Relaxed structures from a DFT study of Co on Hf's site in HfO2 (P42/nmc)

They can include metastable forms and reference structures, such as a clean host or a free molecule. Learned potentials proposed many of the starting structures, and made any amorphous part.

A periodic cell (CoHf19O40, charge -4, atomic moments summing to 1.2 μB), relaxed in HSE06 with forces of up to 0.16 eV/Å left:
60
Lattice="3.5764 7.1528 -5.2019 3.5764 7.1528 5.2019 7.1528 -3.5764 -5.2019" pbc="T T T"
O 9.833 2.351 -8.171
O 8.183 4.514 -7.481
Hf 6.345 4.472 -6.469
Hf 9.882 4.519 -6.367
O 6.518 2.662 -5.611
O 9.558 2.694 -5.601
O 9.808 6.317 -5.492
O 13.437 9.741 -5.495
O 6.272 6.307 -5.403
O 8.147 8.098 -5.079
O 8.085 0.795 -4.823
O 4.672 4.411 -4.829
O 7.99 4.56 -4.823
O 11.412 8.074 -4.842
Hf 8.097 -1.063 -3.921
Hf 8.039 2.678 -3.887
Hf 11.574 6.238 -3.904
Hf 4.511 6.283 -3.909
Hf 7.992 6.418 -3.926
Hf 8.009 9.799 -3.927
Hf 11.624 9.833 -3.874
Hf 4.314 2.67 -3.806
O 6.197 2.508 -3.002
O 9.881 2.844 -2.993
O 9.829 10.186 -2.984
O 6.328 -0.676 -2.89
O 9.755 6.038 -2.885
O 6.265 5.994 -2.818
O 6.254 10.101 -2.827
O 2.566 2.694 -2.733
Co 6.261 8.048 -2.557
O 4.231 7.96 -2.495
O 8.293 8.14 -2.508
O 4.389 0.944 -2.343
O 11.481 8.005 -2.276
O 8.119 1.149 -2.175
O 7.962 4.206 -2.179
O 4.445 4.296 -2.178
O 8.067 11.816 -2.172
Hf 6.264 0.995 -1.371
Hf 9.815 4.359 -1.367
Hf 2.677 0.888 -1.256
Hf 2.592 4.464 -1.265
Hf 6.226 4.574 -1.215
Hf 9.781 7.983 -1.163
Hf 6.289 11.524 -1.226
O 6.182 2.77 -0.307
O 9.84 6.186 -0.287
O 2.656 2.627 -0.206
O 6.293 6.132 0.004
O 6.201 9.972 0
O 0.773 0.827 0.134
O 8.206 4.443 0.35
O 8.255 8.083 0.347
O 4.251 4.532 0.374
O 4.243 8.01 0.356
Hf 8.086 6.281 1.296
Hf 4.617 6.27 1.402
O 6.367 6.248 2.472
O 4.538 7.993 2.867

A periodic cell (CoHf19O40, charge +1, atomic moments summing to 3.8 μB), relaxed in HSE06 with forces of up to 0.16 eV/Å left:
60
Lattice="3.5764 7.1528 -5.2019 3.5764 7.1528 5.2019 7.1528 -3.5764 -5.2019" pbc="T T T"
O 9.87 2.786 -8.05
O 8.067 4.51 -7.493
Hf 10.036 4.474 -6.528
Hf 6.333 4.408 -6.447
O 6.241 6.265 -5.589
O 13.329 9.877 -5.456
O 6.145 2.639 -5.447
O 9.953 2.72 -5.448
O 9.833 6.191 -5.367
O 4.313 4.44 -4.978
O 8.133 0.946 -4.901
O 7.966 4.414 -4.901
O 8.071 8.03 -4.871
O 11.696 7.97 -4.881
Hf 4.44 6.231 -3.971
Hf 8.081 9.859 -3.972
Hf 8.155 -0.851 -3.91
Hf 4.475 2.69 -3.901
Hf 7.943 6.211 -3.91
Hf 11.626 9.833 -3.929
Hf 4.626 -0.903 -3.772
Hf 8.05 2.68 -3.819
Hf 11.474 6.265 -3.773
O 6.174 5.824 -3.071
O 6.349 10.268 -3.071
O 9.859 2.587 -2.868
O 6.24 2.776 -2.869
O 6.411 -1.014 -2.774
O 9.688 6.376 -2.775
O 9.804 9.73 -2.848
O 4.599 0.846 -2.289
O 7.999 0.962 -2.287
O 4.321 4.3 -2.341
O 8.101 4.402 -2.289
O 7.746 8.002 -2.251
O 11.607 8.005 -2.291
O 4.778 8.089 -2.251
O 8.202 11.792 -2.341
Hf 2.685 0.892 -1.45
Hf 6.194 4.396 -1.436
Hf 6.33 11.695 -1.435
Hf 9.639 8.039 -1.327
Hf 6.312 0.825 -1.175
Hf 2.612 4.528 -1.246
Hf 9.787 4.535 -1.175
Co 6.262 8.045 -0.988
O 6.134 6.387 -0.578
O 6.382 9.705 -0.577
O 2.706 2.671 -0.386
O 6.346 2.637 -0.254
O 9.841 6.322 -0.164
O 4.63 4.498 0.224
O 0.874 0.907 0.332
O 7.974 4.546 0.319
O 7.982 7.984 0.29
O 4.535 8.106 0.291
Hf 4.471 6.248 1.3
O 6.306 6.487 2.134
O 6.217 9.606 2.136
O 4.348 8.093 2.915

A periodic cell (CoHf19O40, charge +3, atomic moments summing to 3.7 μB), relaxed in HSE06 with forces of up to 0.37 eV/Å left:
60
Lattice="3.5764 7.1528 -5.2019 3.5764 7.1528 5.2019 7.1528 -3.5764 -5.2019" pbc="T T T"
O 9.912 2.739 -8.012
O 7.964 4.332 -7.569
Hf 6.16 4.437 -6.6
Hf 9.766 4.429 -6.519
O 6.27 6.192 -5.592
O 6.38 2.767 -5.472
O 9.85 2.619 -5.373
O 9.929 6.228 -5.403
O 13.432 9.897 -5.353
O 4.394 4.403 -5.009
O 8.187 4.462 -5.015
O 7.968 0.855 -4.873
O 8.087 8.017 -4.911
O 11.682 8.103 -4.896
Hf 8.051 2.729 -3.975
Hf 8.086 6.18 -4.006
Hf 4.512 2.623 -3.855
Hf 4.544 6.192 -3.927
Hf 7.894 -0.968 -3.828
Hf 11.591 6.358 -3.81
Hf 11.659 9.89 -3.837
O 6.321 6.018 -3.013
O 6.346 2.604 -2.862
O 6.667 9.306 -2.934
O 9.776 9.617 -2.862
O 6.146 -1.026 -2.812
O 2.694 2.587 -2.836
O 9.694 6.586 -2.77
O 9.735 2.54 -2.718
O 7.94 11.506 -2.466
O 4.508 4.393 -2.417
O 8.152 4.462 -2.431
O 8.142 0.48 -2.265
O 4.479 0.849 -2.317
O 11.749 8.03 -2.301
O 4.497 8.132 -2.188
O 7.099 8.363 -2.163
Hf 6.338 4.542 -1.428
Hf 6.292 0.807 -1.301
Hf 2.667 0.948 -1.259
Hf 2.8 4.495 -1.333
Hf 9.778 4.448 -1.247
Hf 10.024 8.036 -1.134
Hf 6.22 11.675 -1.14
Co 5.801 8.047 -0.84
O 6.451 6.481 -0.449
O 6.29 2.667 -0.346
O 2.863 2.787 -0.211
O 9.977 6.154 -0.168
O 6.125 9.754 -0.213
O 4.731 4.653 0.13
O 7.963 4.512 0.216
O 8.36 8.06 0.286
O 1.127 0.871 0.373
O 4.47 8.001 0.391
Hf 4.72 2.806 0.978
Hf 7.994 6.318 1.271
Hf 4.316 6.2 1.432
O 6.191 6.231 2.224
O 4.367 8.072 2.926

A periodic cell (CoHf19O40, charge -3), relaxed in HSE06 with forces of up to 0.13 eV/Å left:
60
Lattice="3.5764 7.1528 -5.2019 3.5764 7.1528 5.2019 7.1528 -3.5764 -5.2019" pbc="T T T"
O 9.835 2.473 -8.129
O 8.148 4.507 -7.47
Hf 6.333 4.46 -6.443
Hf 9.93 4.513 -6.45
O 6.481 2.633 -5.6
O 9.594 2.723 -5.582
O 9.745 6.293 -5.524
O 13.453 9.711 -5.482
O 6.274 6.317 -5.397
O 8.117 8.111 -5.039
O 8.123 0.819 -4.822
O 4.704 4.408 -4.836
O 7.941 4.533 -4.817
O 11.357 8.081 -4.836
Hf 8.052 -1.024 -3.952
Hf 8.043 6.378 -3.962
Hf 8.037 2.678 -3.89
Hf 4.501 6.233 -3.896
Hf 11.615 6.251 -3.889
Hf 8.031 9.848 -3.923
Hf 11.631 9.834 -3.86
Hf 4.349 2.642 -3.841
O 6.203 2.534 -2.969
O 9.836 10.078 -2.954
O 6.316 -0.761 -2.895
O 9.873 2.802 -2.95
O 9.769 6.114 -2.889
O 6.297 6.133 -2.797
O 6.232 9.965 -2.81
O 2.619 2.685 -2.732
O 4.376 7.98 -2.484
Co 6.267 8.05 -2.527
O 8.161 8.121 -2.505
O 4.407 0.905 -2.345
O 11.521 8.012 -2.269
O 8.098 1.075 -2.197
O 7.982 4.264 -2.199
O 4.455 4.414 -2.223
O 8.063 11.706 -2.221
Hf 2.679 0.888 -1.275
Hf 6.254 0.995 -1.339
Hf 9.821 4.357 -1.332
Hf 6.283 11.516 -1.271
Hf 2.607 4.477 -1.237
Hf 6.239 4.591 -1.248
Hf 9.741 7.984 -1.242
O 6.147 2.799 -0.308
O 9.889 6.206 -0.314
O 2.651 2.62 -0.203
O 6.284 6.096 0.023
O 6.203 10.023 0.016
O 0.796 0.814 0.182
O 8.233 4.438 0.348
O 8.252 8.057 0.335
O 4.222 4.537 0.366
O 4.242 8.039 0.352
Hf 8.046 6.273 1.31
Hf 4.582 6.297 1.376
O 6.318 6.253 2.477
O 4.517 8.021 2.872

A periodic cell (CoHf19O40, atomic moments summing to 1 μB), relaxed in HSE06 with forces of up to 0.11 eV/Å left:
60
Lattice="3.5764 7.1528 -5.2019 3.5764 7.1528 5.2019 7.1528 -3.5764 -5.2019" pbc="T T T"
O 9.874 2.823 -8.066
O 8.047 4.505 -7.481
Hf 10.069 4.486 -6.557
Hf 6.322 4.421 -6.423
O 6.273 6.291 -5.573
O 6.125 2.613 -5.479
O 9.973 2.747 -5.479
O 13.355 9.83 -5.467
O 9.855 6.188 -5.41
O 4.421 4.493 -4.989
O 8.152 0.956 -4.878
O 7.946 4.404 -4.879
O 8.098 8.031 -4.86
O 11.624 8.009 -4.858
Hf 4.429 2.708 -3.971
Hf 4.456 6.241 -3.95
Hf 8.066 9.848 -3.951
Hf 8.148 -0.844 -3.919
Hf 7.951 6.202 -3.919
Hf 11.626 9.833 -3.905
Hf 8.049 2.68 -3.785
Hf 11.512 6.282 -3.801
O 6.193 5.849 -3.061
O 6.329 10.243 -3.06
O 2.651 2.479 -3.018
O 9.884 2.601 -2.896
O 6.214 2.762 -2.897
O 9.799 9.693 -2.863
O 6.397 -1.04 -2.827
O 9.701 6.402 -2.828
O 4.308 4.35 -2.371
O 8.216 11.742 -2.372
O 4.589 0.826 -2.299
O 8.005 0.954 -2.264
O 8.096 4.411 -2.266
O 11.628 8.01 -2.279
O 7.705 8.003 -2.208
O 4.818 8.088 -2.21
Hf 2.686 0.892 -1.463
Hf 6.163 4.458 -1.427
Hf 9.607 8.028 -1.355
Hf 6.361 11.633 -1.426
Hf 6.298 0.874 -1.18
Hf 2.624 4.514 -1.222
Hf 9.802 4.487 -1.18
Co 6.261 8.045 -0.94
O 6.09 6.277 -0.473
O 6.429 9.814 -0.471
O 2.673 2.646 -0.37
O 6.319 2.685 -0.264
O 9.819 6.326 -0.207
O 4.523 4.445 0.213
O 0.848 0.905 0.341
O 8.047 4.506 0.342
O 7.892 7.971 0.257
O 4.627 8.119 0.256
Hf 4.517 6.229 1.229
Hf 8.164 6.234 1.4
O 6.295 6.462 2.182
O 4.358 8.114 2.904

A periodic cell (CoHf19O40, atomic moments summing to 2.9 μB), relaxed in HSE06 with forces of up to 0.23 eV/Å left:
60
Lattice="3.5764 7.1528 -5.2019 3.5764 7.1528 5.2019 7.1528 -3.5764 -5.2019" pbc="T T T"
O 9.846 2.768 -8.059
O 8.061 4.506 -7.491
Hf 10.02 4.473 -6.538
Hf 6.336 4.421 -6.447
O 6.254 6.274 -5.582
O 6.193 2.651 -5.456
O 9.917 2.713 -5.459
O 13.345 9.861 -5.463
O 9.841 6.21 -5.403
O 4.349 4.459 -4.954
O 8.126 0.924 -4.883
O 7.981 4.435 -4.887
O 8.077 8.037 -4.885
O 11.684 7.988 -4.876
Hf 8.128 -0.878 -3.903
Hf 4.476 2.698 -3.911
Hf 7.965 6.233 -3.902
Hf 4.442 6.255 -3.931
Hf 8.074 9.841 -3.932
Hf 11.62 9.834 -3.922
Hf 8.048 2.679 -3.832
Hf 11.492 6.259 -3.812
O 6.195 5.846 -3.069
O 6.322 10.242 -3.067
O 9.862 2.586 -2.879
O 6.236 2.776 -2.876
O 9.82 9.739 -2.855
O 6.374 -0.986 -2.803
O 9.718 6.355 -2.802
O 4.575 0.861 -2.288
O 8.001 0.967 -2.272
O 4.327 4.333 -2.325
O 8.096 4.398 -2.277
O 7.807 8.035 -2.272
O 11.611 8.004 -2.287
O 4.698 8.052 -2.288
O 8.195 11.759 -2.326
Hf 2.681 0.891 -1.438
Hf 6.19 4.434 -1.413
Hf 6.331 11.658 -1.415
Hf 9.649 8.042 -1.33
Hf 6.299 0.851 -1.194
Hf 2.607 4.516 -1.244
Hf 9.797 4.508 -1.197
Co 6.253 8.047 -0.979
O 6.167 6.357 -0.54
O 6.362 9.734 -0.541
O 2.701 2.661 -0.379
O 6.334 2.653 -0.261
O 9.843 6.3 -0.201
O 4.6 4.478 0.248
O 0.875 0.899 0.305
O 7.995 4.528 0.324
O 8.056 8.011 0.308
O 4.488 8.084 0.298
Hf 4.471 6.238 1.287
Hf 8.179 6.26 1.387
O 6.3 6.462 2.154
O 6.22 9.633 2.155
O 4.366 8.081 2.905

A periodic cell (CoHf19O40, charge +2, atomic moments summing to 2.9 μB), relaxed in HSE06 with forces of up to 0.25 eV/Å left:
60
Lattice="3.5764 7.1528 -5.2019 3.5764 7.1528 5.2019 7.1528 -3.5764 -5.2019" pbc="T T T"
O 9.831 2.611 -8.031
O 7.969 4.291 -7.505
Hf 9.832 4.441 -6.615
Hf 6.245 4.464 -6.421
O 10.107 6.126 -5.452
O 6.166 6.29 -5.476
O 6.278 2.692 -5.392
O 10.085 2.775 -5.434
O 13.407 10.019 -5.409
O 4.22 4.411 -4.882
O 8.074 4.488 -4.946
O 8.188 7.898 -4.892
O 11.883 8.005 -4.872
O 8.292 0.93 -4.838
Hf 8.135 9.777 -4.142
Hf 4.415 6.39 -3.966
Hf 8.045 2.726 -3.891
Hf 7.951 -0.839 -3.837
Hf 7.858 6.18 -3.778
Hf 11.494 6.327 -3.781
Hf 11.582 9.851 -3.849
Hf 4.55 2.758 -3.697
O 2.625 2.566 -2.98
O 6.068 5.783 -2.99
O 6.347 9.912 -2.951
O 6.172 -0.973 -2.827
O 9.798 2.617 -2.837
O 6.359 2.71 -2.782
O 9.709 6.376 -2.787
O 9.682 9.683 -2.817
O 4.514 7.995 -2.414
O 8.023 0.778 -2.284
O 4.53 0.943 -2.297
O 8.097 4.49 -2.312
O 11.539 8.015 -2.255
O 8.102 11.857 -2.261
O 7.68 7.757 -2.208
O 4.389 4.159 -2.132
O 6.359 9.756 -1.531
Hf 2.625 0.929 -1.411
Hf 9.555 8.115 -1.354
Hf 6.243 4.427 -1.317
Hf 2.595 4.529 -1.257
Hf 6.266 11.894 -1.297
Hf 6.275 0.761 -1.238
Hf 9.795 4.648 -1.224
Co 6.217 7.958 -1.033
O 6.391 6.3 -0.378
O 2.866 2.673 -0.296
O 6.349 2.568 -0.205
O 9.821 6.417 -0.167
O 0.905 1.032 0.197
O 7.996 4.529 0.327
O 4.996 8.16 0.266
O 7.956 8.21 0.268
O 4.744 4.499 0.352
Hf 7.998 6.39 1.238
Hf 4.475 6.243 1.366
O 6.301 6.412 2.309
O 4.34 8.08 2.808
